Simulation summary

Crystal  Space group  Case  Theory  Remark  Result  observed
ZrSnS2Se2  P3m1  -  PBE+D3(BJ)  -  mean electron mass 0.41 electron masses  -
Ta2AlNi  Pmm2  under an applied pressure of 8 GPa  LDA  -  density of states at the Fermi level 0.833 states/eV per atom; mean Fermi velocity 2.588 10⁵ m/s  -
W5S6Se4  Cm  -0.8% biaxial strain in the (001) plane  HSE06@PBE  -  calculated smallest direct gap 1.882 eV  -
Rb4TiPtF12  P-3m1  -  PBE  -  calculated band gap 2.72 eV  -
Pb3SnSe4  P4/mmm  ε_[110] = +2.4%, uniaxial  PET-OMat-S (machine-learned potential)  -  volume 30.1 Å³ per atom  -
ordered Sn0.25Ge0.125Si0.625  Cm  ε_[001] = +2.4%, uniaxial  PBE  -  calculated band gap 0.00 eV  -
Ru4GeSi3  R3  -  PBE  -  lattice constant a 6.724 Å; lattice constant c 8.348 Å; density 8.551 g/cm³; mean distance to the nearest neighbour 2.411 Å  -
Ba2PbSn3O9  P4/mmm  under an applied pressure of 5 GPa  mBJ  -  mean electron mass 0.31 electron masses  -
PbSnS2  Pmc2_1  -  rev-vdW-DF2  -  energy relative to the Cm structure -9.98 meV/atom  -
scandium mononitride (ScN)  P6_3/mmc  biaxial ε∥ = +0.75%, (0001) plane  LDA  -  energy relative to the unstrained cell 1.704 meV/atom; mean in-plane stress, positive in tension 2.787 GPa  -
chalcopyrite AGSe  I-42d  biaxial ε∥ = -2.4%, (001) plane  PBE  -  calculated band gap 0.22 eV  unstrained AgGaSe2 (I-42d): band gap = 1.7 eV (optical absorption edge)
Fe5B2Ge  I4/mcm  -  PBE  -  net moment 1.13 μB per atom  -
gallium(II) telluride (GaTe)  -  free-standing 2D crystal, in the unit cell of GaSe  revTPSS  -  calculated band gap 0.76 eV  -
ZrPtSe4  P-3m1  biaxial ε∥ = +0.8%, (0001) plane  vdW-DF-cx  -  density of states within about 0.2 eV of the Fermi level 0.149 states/eV per atom  -
ordered K0.8Na0.2Cl  C2/m  biaxial ε∥ = +1%, (001) plane  SevenNet-l3i5+D3(BJ) (machine-learned potential)  -  energy relative to the unstrained cell 0.659 meV/atom; mean in-plane stress, positive in tension 0.361 GPa  -
YYbAl2O6  P-3m1  -  r2SCAN  4f levels left out  hole mass (harmonic mean over directions) 1.162 m_e  -
ordered TlGaS0.25Se1.75  Pm  biaxial ε∥ = +3%, (001) plane  rev-vdW-DF2  -  longest distance from S to its first shell of neighbours 2.638 Å; strain normal to the (001) plane -2.496 %  -
ordered Sn0.5Si0.5O2  P2_1/c  under an applied pressure of 2 GPa  LDA  -  calculated band gap 1.92 eV  -
C15 ZrV2  -  biaxial ε∥ = -3.6%, (001) plane  r²SCAN+rVV10  -  volume 16.1 Å³ per atom  unstrained ZrV2 (Fd-3m): volume = 17.15 Å³/atom (diffraction)
ordered Mg0.2Hg0.8S  I-4  ε_[110] = -1.5%, uniaxial  PBEsol  -  energy relative to the unstrained cell 0.627 meV/atom; uniaxial stress, positive in tension -0.512 GPa  -
TaCr4C5  R-3m  -  MS2  -  density of states within about 0.2 eV of the Fermi level 0.760 states/eV per atom  -
ordered GaTe0.5Se0.25S0.25  P3m1  biaxial ε∥ = -2.4%, (0001) plane  PBE+D3(BJ)  -  strain normal to the (0001) plane 1.769 %  -
L10 TiRh  -  biaxial ε∥ = +2.4%, (001) plane  PW91  -  density of states within about 0.2 eV of the Fermi level 1.334 states/eV per atom; mean Fermi velocity 3.400 10⁵ m/s; mean in-plane stress, positive in tension 2.061 GPa  -
hcp rhenium  P6_3/mmc  -  r2SCAN  -  lowest optical phonon at the zone centre (negative if imaginary) 21.23 cm⁻¹  -